DFT results

Sc₅Sb₄Te [Immm, orthorhombic] by the bands' velocities (r2SCAN, with PBEsol's spin-orbit correction) → unscreened plasma frequency (r2SCAN, spin-orbit corrected where applicable) 2.99 eV
Zn₃NiSr₄ [Pmm2, orthorhombic] by r2SCAN, from the optical spectrum → Drude plasma energy ħω_p 3.53 eV
ordoñezite (ZnSb₂O₆) by HSE (remark: without LO-TO splitting) → ω_max(Γ) 815 cm^-1
half-Heusler SnPtTh by strained cells' levels (r2SCAN, without spin-orbit coupling) → valence-band deformation potential 1.6 eV
ZrTi2O [Cmmm] by r²SCAN → λep⟨(ħω)²⟩ with the r²SCAN functional 286 meV², ω_log (r2SCAN) 25.9 meV
Cu₂LiSbS₄ [I-42m, tetragonal] by r²SCAN → LTC in the direction of easiest heat flow at 300 K from the phonon Boltzmann equation at the r2SCAN level 5.05 W/(m·K)
Sn₂BeMgP₄ [I-4, tetragonal] by HSE → theoretical minimum vertical gap between the valence and conduction bands 1.96 eV
K2LiInAs2 [Cmce], (010) surface by r²SCAN → specific surface energy 0.16 J/m^2
MoYB₄ [Pbam, orthorhombic] by r2SCAN+rVV10 → crystal density 5.99 g/cm³, energy relative to competing phases -42 meV atom⁻¹, cohesive energy of the solid 6.61 eV per atom
VHfSi [P4/nmm, tetragonal] by r²SCAN → unscreened plasma frequency ωp from the r²SCAN functional 3.85 eV, r2SCAN square-wire resistivity ρ (w = 8 nm, T = 300 K) 30.1 μΩ-cm, phonon-limited resistivity at 77 K from the Ziman formula (r2SCAN) 1.52 μΩ-cm, τ_Drude (300 K, r2SCAN) 21.7 fs, temperature coefficient of resistivity (TCR) due to electron-phonon scattering at 300 K, calculated with r2SCAN 0.402 % per K, ratio of the resistivity along the least conductive direction to that along the most conductive 2.29
BeGeAsP [Cc, monoclinic], (110) slab by r²SCAN → specific surface energy 1.06 J/m^2
GaNb₅B₂ [I4/mcm, tetragonal], (001) slab by r²SCAN → specific surface energy 2.40 J/m^2
ZnBaOSe [Cmcm, orthorhombic] by HSEsol → theoretical band gap 2.86 eV
CuAl2-type Sn₂Fe by r²SCAN → volume per atom 19.2 Å³/atom [experiment: volume 18.92 Å³/atom (295 K, diffraction)]
BeAg₂SiS₄ [I-4, tetragonal], (121) slab by r²SCAN → specific surface energy 0.54 J/m^2
defect chalcopyrite Ga₂ZnTe₄ by r2SCANh → theoretical band gap 2.00 eV [experiment: band gap 1.35 eV (defect chalcopyrite, 298 K, structure assignment uncertain)]
SnLaO [P4/nmm, tetragonal] by r2SCAN, from the optical spectrum → Drude plasma energy ħω_p 4.43 eV
LuZrGe4 [Amm2] by r²SCAN → magnetization M 0.00 μ_B/atom
Cu₂LaO₄ [C2/c, monoclinic] by r2SCAN+U → bulk modulus 156 GPa
ordered Mg₀.₅Zn₀.₅S [P-4m2, tetragonal] by HSE → theoretical minimum vertical gap between the valence and conduction bands 3.76 eV, crystal density 2.99 g/cm³, energy relative to competing phases 22 meV atom⁻¹
BaLa2ZnO5 [I4/mcm], temperature: 300 by GGA-PBEsol → lattice thermal conductivity along the most conductive direction at 300 K from the Boltzmann transport equation with PBEsol 2.43 W/(m·K), PBEsol-BTE mean phonon thermal conductivity at 300 K neglecting phonon-isotope scattering 2.26 W/(m·K), τ_4ph⁻¹/τ_tot⁻¹ of heat-carrying modes (300 K, BTE, PBEsol) 12.4 %, thermal-conductivity-weighted median phonon mean free path Λ50 at 300 K (Boltzmann transport, PBEsol) 13.2 nm, κL along a at 300 K (PBEsol, phonon BTE) 2.17 W/(m·K), PBEsol phonon thermal conductivity in the b direction at 300 K from Boltzmann transport theory 2.17 W/(m·K)
thallium molybdenum purple bronze (Mo₆TlO₁₇) by r²SCAN → bulk modulus 66 GPa
RbGe [I41/acd] by r²SCAN → magnetization M 0.00 μ_B/atom
GeNb₂O₆ [C2/c, monoclinic] by G₀W₀@r2SCAN → G₀W₀ conduction-band complexity factor 3.8, electron effective mass m* from single-shot GW along the axis of smallest mass 1.37 m₀, maximum eigenvalue of the G0W0 electron effective mass tensor 2.02 m₀, assured n-type complexity factor calculated with G0W0 3.8, assured G0W0 electron DOS effective mass 4.02 m₀